Calculated properties

| formula | space group | lab value | theory | V/N [Å³ per atom] |
|---|---|---|---|---|
| Fe2P-type O<sub>2</sub>Ti | - | O2Ti (P42/mnm): volume = 10.41 Å³/atom (diffraction) | DFT (PBE) | 8.5 |
| Rb<sub>3</sub>LuF<sub>6</sub> (rubidium lutetium fluoride) | Fm-3m, #225 | - | r2SCAN meta-GGA | 21.3 |
| BaHgTe<sub>2</sub> (barium mercury telluride) | Pnma, #62 | - | r2SCAN+rVV10 | 36.9 |
| Gd<sub>4</sub>N<sub>2</sub>O<sub>3</sub> | Cm, #8 | - | DFT (PBE) | 16.6 |